Calculated properties

With r2SCAN meta-GGA, we obtain for the point defect Zr_{Hf} (3-fold site) in Hf8C5 (R-3m) (12.5% Zr substitution) a cell length a of 6.561 Å, a lattice parameter c of 15.98 Å and a volume change per atom of 0.698 %. Calculations on Ga3AlN4 (P3m1) with GGA-PBEsol yield a cell length a of 3.164 Å and a lattice parameter c of 10.28 Å. Calculations on the point defect F_{O} in zirconium dioxide (Ccce) (1-in-16 doping, with -3.6% equibiaxial strain parallel to (110)) with GGA-PBE yield a cell length a of 4.939 Å, a b lattice parameter of 5.219 Å, a lattice parameter c of 5.090 Å, an average nearest-neighbor distance at the 10-coordinate dopant site of 2.420 Å and a volume change per atom of 0.849 %. With GGA-PBE, we obtain for Ni2PI (Cm) a cell length a of 6.522 Å, a b lattice parameter of 3.714 Å, a lattice parameter c of 6.113 Å, a density ρ of 6.250 g/cc, a mean NN distance of 2.316 Å and an angle between the a and c axes of the conventional cell of 99.03 degrees. With PBE+D3(BJ), we obtain for the point defect Pb_{In} in β-indium monoselenide (P6_3/mmc) (6.25% Pb substitution) a cell length a of 4.055 Å, a lattice parameter c of 16.86 Å, an average nearest-neighbor distance at the 4-coordinate dopant site of 2.864 Å and a volume change per atom of 1.702 %. With GGA-PBEsol, we obtain for the point defect Sn_{Ga} (site 1 of 2) in InGaAlP3 (C2) (1 of 6 replaced) a cell length a of 5.638 Å, a b lattice parameter of 16.83 Å, a lattice parameter c of 5.622 Å, an average nearest-neighbor distance at the 4-coordinate dopant site of 2.538 Å and a volume change per atom of 1.682 %. With GGA-PBEsol, we obtain for GaAlS3 (C2/m) a cell length a of 15.49 Å, a b lattice parameter of 3.617 Å, a lattice parameter c of 6.965 Å, a density ρ of 3.365 g/cc, a mean NN distance of 2.284 Å and an angle between the a and c axes of the conventional cell of 102.7 degrees. With GGA-PBE, we obtain for perovskite lanthanum indate a cell length a of 6.011 Å, a b lattice parameter of 8.347 Å and a lattice parameter c of 5.770 Å. As measured, it has a = 5.722 Å (orthorhombic perovskite, a, setting, on the paper's own axes).